Computed values

Task: estimate the DFT-HSE06 result for ordered MgSn₀.₅Ge₀.₅Sb₂ (space group I-4, tetragonal).
Answer: theoretical band gap 1.0 eV

Q: What does DFT-HSE06 give for InTeBr (space group P3m1, trigonal)?
A: The theoretical band gap is 2.3 eV.

Q: What does DFT-r2SCAN give for Sn₃RhCo₃Ge₃Te₆ (space group R3, rhombohedral)?
A: The theoretical band gap is 0.5 eV.

Q: What does G0W0 with spin-orbit coupling give for BeTe (space group P6₃mc, hexagonal)?
A: The theoretical band gap is 3.1 eV.
As measured, BeTe (F-43m) has a band gap of 2.8 eV (indirect).

Q: What does evGW0 give for CdIr2Se4 (space group Fd-3m)?
A: The theoretical band gap is 1.5 eV.

Task: estimate the r2SCAN0 result for AlLaF₆ (space group R-3m, rhombohedral).
Answer: theoretical band gap 10.2 eV

Task: estimate the DFT-HSE06 result for IrTcSi₃ (space group Pna2₁, orthorhombic).
Answer: theoretical band gap 0.9 eV

Q: What does DFT-HSE06 give for α-Ga2O3 (space group R-3c)?
A: The theoretical band gap is 4.6 eV.
As measured, it has a band gap of 5.1 eV (α, corundum).

Task: estimate the DFT-HSE06 result for ordered Mg₀.₅Cd₀.₅S (space group P3m1, trigonal).
Answer: theoretical band gap 2.3 eV

Q: What does DFT-r2SCAN give for SrCs₂GeO₄ (space group P2₁/m, monoclinic)?
A: The theoretical band gap is 4.1 eV.

Task: estimate the DFT-HSE06 result for Mg₄Sb₂Te (space group R-3m, rhombohedral).
Answer: theoretical band gap 0.7 eV

Task: estimate the r2SCANh result for AlZnON (space group P4₁2₁2, tetragonal).
Answer: theoretical band gap 4.0 eV

Task: estimate the r2SCAN+rVV10 result for IrMoWB₂ (space group Imm2, orthorhombic).
Answer: theoretical band gap 0.0 eV

Q: What does DFT-HSE06 give for VMn₃S₄ (space group Pm-3m, cubic)?
A: The theoretical band gap is 3.0 eV.

Task: estimate the DFT-HSE06 result for Mg2InSbTe2 (space group R3m).
Answer: theoretical band gap 1.3 eV

Task: estimate the DFT-r2SCAN result for Nb3W (space group Cmmm).
Answer: theoretical band gap 0.0 eV

Q: What does DFT-HSE06 give for cubic Sc2O3 (space group Ia-3)?
A: The theoretical band gap is 5.7 eV.
Experiment gives Sc2O3 (Ia-3) a band gap of 6.3 eV.

Task: estimate the GW (G0W0 from HSE06) result for HfSe₂S (space group P2₁/m, monoclinic) (start: HSE06).
Answer: theoretical band gap 1.1 eV

Q: What does rev-vdW-DF2 give for In₂Sb₂B₃N₃Te₆ (space group P3, trigonal)?
A: The theoretical band gap is 0.1 eV.

Task: estimate the DFT-HSE06 result for Cu₃TaPo₄ (space group Fmm2, orthorhombic).
Answer: theoretical band gap 1.3 eV

Q: What does r2SCANh give for Sn₂Bi₂O₇ (space group P2₁2₁2₁, orthorhombic)?
A: The theoretical band gap is 3.8 eV.
In the lab, Sn2Bi2O7 (phase not stated) shows an optical gap of 2.79 eV (powder, direct-transition Tauc plot, UV-vis diffuse reflectance).

Task: estimate the DFT-r2SCAN result for MnCo4 (space group R-3m).
Answer: theoretical band gap 0.0 eV

Q: What does vdW-DF-cx give for CuGa4 (space group I4/mmm)?
A: The theoretical band gap is 0.0 eV.

Task: estimate the DFT-r2SCAN result for Bi₃CaGe₃As₅O₂₄ (space group P3, trigonal).
Answer: theoretical band gap 2.8 eV